Computed values

## Co2Ni2AgAl5 (space group P2/m), at 4 GPa
optB88-vdW results
electronic density of states near the Fermi level (within about 0.2 eV): 0.486 states/eV per atom

## Mg3Zn3S2Se4 (space group P3m1), at 4 GPa
WC results
electron band mass: 0.17 m_e

## TaTiV5Pd (space group Immm)
DFT-PBEsol results
volume per atom: 14.0 Å³/atom

## Rb2VBr5 (space group I4mm), -2.4% uniaxial strain along [001], other dimensions held
SevenNet-l3i5 (machine-learned potential) results
strain energy Es: 0.975 meV atom⁻¹
σ (uniaxial, tension positive): -0.347 GPa

## RuTi2O6 (space group P312), -1.5% biaxial strain in the (0001) plane
DFT-r2SCAN results
electronic density of states near the Fermi level (within about 0.2 eV): 0.281 states/eV per atom
spin polarization P close to the Fermi level: -99.70 %
highest spin magnetic moment among all atomic sites: 1.342 μ_B
strain energy Es: 5.580 meV atom⁻¹
half-trace of the in-plane stress tensor (compression negative): -5.630 GPa

## Mo2IrCo5 (space group Amm2)
DFT-r2SCAN results
volume per atom: 12.0 Å³/atom

## ordered Y3Sc0.5Ga0.5N4 (space group P2/m)
DFT-HSE06 results
E_form: -1.63 eV atom⁻¹

## Ba2LaRuO6 (space group R-3), +1% uniaxial strain along [0001]
DFT-HSE06 results
highest spin magnetic moment among all atomic sites: 2.196 μ_B
strain energy Es: 0.427 meV atom⁻¹
σ (uniaxial, tension positive): 1.023 GPa
observed: unstrained Ba2LaRuO6 (P-1): ordered moment = 1.96 μB (powder, for Ru, neutron diffraction)

## GaAl4N2As3 (space group I-4m2), at 3 GPa
HISS results
volume per atom: 16.2 Å³/atom

## Ti2VSSe5 (space group P3m1), +1.5% shear strain between [11-20] and [1-100]
DFT (LDA) results
electronic density of states near the Fermi level (within about 0.2 eV): 0.410 states/eV per atom
spin polarization P close to the Fermi level: 25.45 %
highest spin magnetic moment among all atomic sites: 1.051 μ_B

## chalcopyrite magnesium silicon diphosphide
PBEsol+D3(BJ) results
lowest photon energy hν with α ≥ 10 μm⁻¹: 2.674 eV
reflectivity at 589 nm: 32.45 %
n(589 nm): 3.647
Im(ñ) at 589 nm: 0.046
n(193 nm): 1.510
Im(ñ) at 193 nm: 2.612

## LiAgPb2S3 (space group Cm)
WC results
electron band mass: 0.24 m_e

## cerium fluorosulfide (space group P6_3/mmc)
SevenNet-l3i5 (machine-learned potential) results
volume per atom: 18.7 Å³/atom
observed: CeSF (P4/nmm): volume = 18.58 Å³/atom (diffraction)

## rubidium silicofluoride (space group Fm-3m)
DFT-PBEsol results
min. optical phonon freq. at Γ (imag. as negative): 68.50 cm^-1
average ε∞: 1.956
zero-frequency electronic refractive index (directional average): 1.399
optical anisotropy Δn (ne − no): 0.000
observed: refractive index = 1.3534 (at 589 nm)

## FeCoNi3 (space group R3m), at 4 GPa
BEEF-vdW results
total magnetic moment per atom: 1.21 μ_B/atom

## α-tungsten monoboride, +0.5% biaxial strain in the (110) plane
DFT-PBEsol results
electronic density of states near the Fermi level (within about 0.2 eV): 0.301 states/eV per atom
strain energy Es: 1.167 meV atom⁻¹
half-trace of the in-plane stress tensor (compression negative): 3.745 GPa